Ba$_{3}$GeO (Pnma, #62) was studied in hybrid DFT (HSE06), where its calculated energy gap equals 0.6 eV. As measured, Ba3GeO (Pnma) has a band gap of 0.58 eV (orthorhombic inverse perovskite, ceramic, 300 K, diffuse reflectance).

the zinc oxide(100) surface (Pbca, #61) (d$_{slab}$ = 8.2 Å) was studied in HSEsol, where its calculated energy gap equals 2.8 eV. Measurements on bulk ZnO (phase not stated) find a band gap of 3.4 eV (bulk, experimental value).

A (100)-cut slab of Mg-Pt-In compound MgPt$_{2}$In (approximately 8 Å in thickness, {110}-oriented with respect to the parent tetragonal axes) was studied in MS-PBEl, where its calculated energy gap equals 0.0 eV.

the tantalum niobium oxide TaNb$_{7}$O$_{12}$ (R3, #146) was studied in DFT (r2SCAN), where its calculated energy gap equals 0.3 eV.